Calculated properties

optB88-vdW predicts that HgZn4SSe4 (R3m, rhombohedral) (remark: doubtful: the gap is so narrow that the bands may be crossed or inverted) has a calculated band gap of 0.10 eV.

r2SCAN+D4 gives Be2Zn2SeTe3 (Cm, monoclinic) a CBM effective mass of 0.22 m_e.

M05 predicts that Sr2Ca2I3Br5 (Cm, monoclinic) has a calculated band gap of 6.20 eV.

r2SCAN+D3(BJ) predicts that PtNiTe4 (P2/m, monoclinic) has an a-axis length of 5.263 angstrom, a lattice parameter b of 3.943 angstrom, a c of 6.844 angstrom, a ρ_calc of 8.935 g/cm³, an average nearest-neighbor distance ⟨dNN⟩ of 2.615 angstrom and a mean nearest-neighbour (NN) distance of platinum for a coordination number of 6 of 2.682 angstrom.

DFT (r2SCAN) predicts that WRuNi2 (P4/mmm, tetragonal) has an electron-phonon resistivity at 300 K of 19.9 uOhm cm.

hybrid DFT (HSE06) predicts that α-Si3N4 (P31c, trigonal) has a calculated direct gap Eg,dir of 6.204 eV. As measured, it has an optical gap of 5.6 eV (powder, diffuse reflectance edge).

DFT (r2SCAN) predicts that hexagonal close-packed Ru ([11-20] axis strained by +3%, remaining dimensions unchanged) (remark: without LO-TO splitting) has a highest phonon wavenumber at q = 0 (without LO–TO splitting) of 247 cm-1.

AM05 gives Ti4Fe (I4/m) a formation energy of -0.17 eV per atom.

DFT (PBEsol) predicts that B2 ScRh (Pm-3m) has a B0 of 154 GPa.

DFT (PBEsol) predicts that LaPt2Ge2 (I4/mmm, tetragonal) (at the lattice parameters of LaFe2Ge2) has an average DOS within approximately ±0.2 eV of the Fermi level of 0.727 states/eV per atom.

RPA@r2SCAN predicts that W2VMo (Fm-3m) has a formation energy of -0.07 eV per atom.

DFT (r2SCAN) predicts that Mg3Te2S (Cc) (-1.5% biaxial strain in the (001) plane) has an atomic volume of 29.0 Å³/atom.

EAM (force field) gives PtTiCu2 (Cmmm, orthorhombic) (remark: doubtful: it relaxed to a cell whose proportions differ from the given one's by over 8%) a lowest zone-center optical phonon frequency (negative if imaginary) of 21.16 cm-1.

DSH predicts that ZnN6 (C2, monoclinic) (under biaxial strain of -2.4% in the (001) plane) has a calculated direct gap Eg,dir of 6.582 eV.

RPA@r2SCAN gives BaSr2As2 (P-3m1, trigonal) (remark: doubtful: it includes the strain energy of another functional's geometry) a formation energy of -1.30 eV per atom.

PET-OMat-S (machine-learned potential) gives Y2C electride (+1.5% shear deformation between [11-20] and [1-100]) (remark: without LO-TO splitting) a highest phonon wavenumber at q = 0 (without LO–TO splitting) of 377 cm-1.

DFT (r2SCAN) predicts that wurtzite CdSe (P63mc) (+1.6% biaxial strain in the (11-20) plane) has an atomic volume of 29.4 Å³/atom. In the lab, unstrained CdSe (P63mc) shows a volume of 28.05 Å³/atom (diffraction).

MACE-MPA-0 (machine-learned potential) gives HgZn3S4 (Cm, monoclinic) an atomic volume of 21.8 Å³/atom.

DFT (PBEsol) predicts that Mo3Pd (Pm-3n, cubic) has a B0 of 270 GPa.

optB86b-vdW gives SiSe2 (Ibam, orthorhombic) (pressure: 6 GPa) a calculated band gap of 0.87 eV. When SiSe2 (phase not stated) at ambient pressure is measured, the band gap is 2.4 eV.

DFT (r2SCAN) predicts that BiGeSbSe4 (R3m, rhombohedral) has a CBM effective mass of 0.94 m_e.

DFT (LDA) gives Rb2ZnCl4 (I4/mmm, tetragonal) a CBM effective mass of 0.49 m_e.

rigid-ion Morse (force field) gives Sr3TiSn2O9 (P-3m1, trigonal) an atomic volume of 13.0 Å³/atom.

DFT (r2SCAN) predicts that Cs4SeS5 (Cm, monoclinic) has a formation energy of -1.01 eV per atom.

hybrid DFT (HSE06) gives Ga3Al3N2As4 (P3m1, trigonal) a calculated band gap of 0.00 eV.

hybrid DFT (HSE06) gives BeCdGe2As4 (I-4, tetragonal) a calculated band gap of 1.01 eV.

hybrid DFT (HSE06) gives CaMg2CdO4 (Cmmm) an atomic volume of 11.6 Å³/atom.

DFT (r2SCAN) predicts that CaGeN (P4/nmm, tetragonal) (uniaxially strained by +2% along [001]) has an atomic volume of 16.1 Å³/atom.

hybrid DFT (HSE06) predicts that Hf3NbRh2 (P4/mmm, tetragonal) has an atomic volume of 18.1 Å³/atom.

DFT (r2SCAN) predicts that CaIrAl3 (I4mm) has an atomic volume of 19.5 Å³/atom.

PET-OMAD-S (machine-learned potential) predicts that Ba2Cu (P-3m1, trigonal) has a lowest zone-center optical phonon frequency (negative if imaginary) of 33.35 cm-1.

r2SCAN+D3(BJ) gives YAl3Hf2N4 (Cm, monoclinic) a mean nearest-neighbour (NN) distance of aluminum for a coordination number of 3 of 2.074 angstrom and a mean nearest-neighbour (NN) distance of yttrium for a coordination number of 3 of 2.345 angstrom.